Q: What does r2SCAN give for SnGe₃Si₁₂ [#160] (+1.5% isotropic strain within the (0001) plane)?
A: The cell volume per atom is 21.9 Å^3/atom.

Task: estimate the rVV10 result for SnGeSeTe [R3m].
Answer: wavenumber of the lowest-lying optical phonon at the Brillouin zone centre (negative if imaginary) 57.85 cm^-1

Q: What does PBEsol give for CaSeO₄ [#180] (with the lattice vectors of CaSO₄)?
A: The avg. NN distance r_NN is 1.744 angstrom and the ⟨d_NN⟩ (Se site, 4-fold coordination) is 1.635 angstrom.

Task: estimate the HSEsol result for Si₄Ge₃Sn [#6] (-1.5% isotropic strain within the (100) plane).
Answer: theoretical band-gap energy 0.19 eV

Q: What does PBE give for In4AsSb3 [R3m]?
A: The theoretical band-gap energy is 0.00 eV.

Task: estimate the MACE-MPA-0 (machine-learned potential) result for CrW₂CN₂ [#44] (remark: not the ground state).
Answer: cell volume per atom 9.6 Å^3/atom

Q: What does r²SCAN+D3(BJ) give for GaAs [#194]?
A: The electronic DOS in a window of about ±0.2 eV centered on the Fermi energy is 0.378 states/eV per atom, the average band velocity magnitude at E_F is 8.199 10⁵ m/s and the energy relative to zinc blende is 408.0 meV per atom.

Task: estimate the r²SCAN+D3(BJ) result for trigonal Se [P3221] (-0.75% uniaxial strain along [11-20]).
Answer: theoretical direct band gap 1.252 eV
As measured, unstrained Se (P3221) has a smallest direct gap of 1.95 eV (at an unstated temperature).

Q: What does r2SCAN give for Sr2HfPbO6 [I4/m]?
A: The conduction-band effective mass is 0.41 m_0.

Task: estimate the r²SCAN+D3(BJ) result for Zn3S2Te [I-4m2].
Answer: bulk modulus B 69 GPa

Task: estimate the LDA result for Ga₂PAs [#156].
Answer: Debye temperature derived from elastic moduli 386.0 K

Q: What does rev-vdW-DF2 give for orthorhombic GeS [#62]?
A: The conduction-band effective mass is 0.26 m_0.

Task: estimate the PBEsol result for Li₃Ti₈O₁₆ [#115] (under uniaxial strain of +3% in the [001] direction).
Answer: cell volume per atom 10.9 Å^3/atom

Task: estimate the PBE result for V₃Fe₂Si₃ [#63].
Answer: cell volume per atom 12.7 Å^3/atom

Q: What does r²SCAN+rVV10 give for LaOBiS2 [P4/nmm]?
A: The cell volume per atom is 22.7 Å^3/atom.

Task: estimate the PET-OMat-S (machine-learned potential) result for HfWB [#156].
Answer: bulk modulus B 186 GPa